DFT results

Formula & Space group & Case & experimental value & Theory & Remark & Result \\
\hline
TiCoAg2Al2 & Amm2 & - & - & PET-OMat-S (machine-learned potential) & doubtful: it relaxed to a cell whose proportions differ from the given one's by over 8% & Hill shear modulus 34.53 GPa; Young's modulus (Voigt–Reuss–Hill average) 94.01 GPa; Poisson's ratio from the Hill-averaged bulk and shear moduli 0.361; longitudinal sound velocity v$_{l}$ (polycrystalline) 4.831 km/s; S-wave velocity of the polycrystalline material 2.251 km/s; Debye temperature from elastic wave velocities 304.1 K \\
alpha-quartz GeO$_{2}$ & - & - & volume 13.53 Å³/atom (diffraction) & DFT-LDA & - & average volume per atom 12.9 Å^3/atom \\
tetragonal Mg$_{2}$TiO$_{4}$ & - & -4.5% biaxial strain parallel to (001) & - & AM05 & - & calculated lowest direct bandgap 3.446 eV \\
Sr$_{2}$ZnTeO$_{6}$ & C2/m & +1.5% biaxial strain parallel to (001) & - & PET-MAD-S 1.6+D3(BJ) (machine-learned potential) & - & strain energy per atom 4.490 meV/atom; avg. in-plane stress (+ = tension) 3.759 GPa \\
Sn$_{2}$S$_{3}$Se & P$\bar{3}$m1 & - & - & GGA-PBE & doubtful: it includes the strain energy of another functional's geometry & heat of formation -0.02 eV/atom \\
Zr2CSn MAX phase & P63/mmc & +1.5% biaxial strain in the (0001) plane & - & GGA-PBEsol & - & average volume per atom 17.9 Å^3/atom \\
CdCl$_{2}$ & R$\bar{3}$m & -1% biaxial strain parallel to (0001) & unstrained CdCl2 (R-3m): volume 24.94 Å³/atom (diffraction) & PBE+D3(BJ) & - & average volume per atom 24.9 Å^3/atom \\
IrVO$_{4}$ & P$\bar{4}$2$_{1}$m & - & - & r²SCAN & doubtful: it includes the strain energy of another functional's geometry & heat of formation -1.80 eV/atom \\